First-principles data

r2SCAN+rVV10 predicts that LiGdCl$_{4}$ (I4$_{1}$/a) has a mass density of 3.75 g/cc, a decomposition energy (negative if stable) of 10 meV atom⁻¹ and an E$_{coh}$ per atom of 4.35 eV/atom. DFT-PBEsol predicts that Pd$_{2}$CuZn (Fm$\bar{3}$m) has a theoretical energy gap of 0.00 eV. DFT-HSE06 gives chalcopyrite magnesium silicon nitride a theoretical energy gap of 4.75 eV. In experiments on MgSiN2 (wurtzite-type superstructure, orthorhombic, Pna21), the band gap is 5.6 eV (powder, X-ray absorption and emission spectroscopy). DFT-PBE gives AuBaLiSb2 (P4/nmm) a net magnetization of 0.00 Bohr magnetons per atom. DFT-r2SCAN predicts that NbW (Cmmm) has a r2SCAN resistivity of a square wire of width 8 nm at 300 K of 16.5 uOhm cm. DFT-r2SCAN gives LiP3S2 (P-3m1) a ΔH$_{f}$ of -0.19 eV/atom. DFT-HSE06 predicts that Na2HfSe3 (R-3) has a theoretical smallest direct gap of 2.73 eV. DFT-r2SCAN gives LiPt$_{2}$Zn (R3m) a net magnetization of 0.00 Bohr magnetons per atom. r2SCAN+rVV10 gives Hg$_{3}$Tl$_{4}$ (I$\bar{4}$3d) a mass density of 11.98 g/cc, a decomposition energy (negative if stable) of 22 meV atom⁻¹, an E$_{coh}$ per atom of 1.66 eV/atom and a total DOS at the Fermi energy of 0.48 per eV per atom. DFT-r2SCAN gives KBa$_{2}$LuSi$_{2}$O$_{8}$ (C2/c) a fully quasi-harmonic mean linear thermal expansivity at T = 300 K computed with r2SCAN of 13.5 10⁻⁶/K, a fraction of the positive contribution to thermal expansion canceled by modes with negative Grüneisen parameters at 300 K (r2SCAN) of 0.0 % and a r2SCAN mismatch in average coefficient of linear thermal expansion at 300 K against a target of 17 × 10⁻⁶/K of 4.5 10⁻⁶/K. DFT-r2SCAN gives PtOsLaSi2 (I-4m2) a phonon-limited electrical resistivity at 300 K in the lowest-resistivity direction of 9.87 uOhm cm, a resistivity anisotropy ρ$_{max}$/ρ$_{min}$ of 2.53, a r2SCAN electron-phonon resistivity at 77 K in the Ziman approximation of 2.43 uOhm cm, a phonon-limited (1/ρ)(dρ/dT) at T = 300 K from r2SCAN of 0.378 % per K, a Drude momentum relaxation time at T = 300 K calculated with r²SCAN of 18.1 fs and an intraband plasma energy at the r2SCAN level of 4.04 eV. DFT-r2SCAN predicts that titanium(III) oxyfluoride (Pmn2$_{1}$) has a volume of 11.6 Å³ per atom.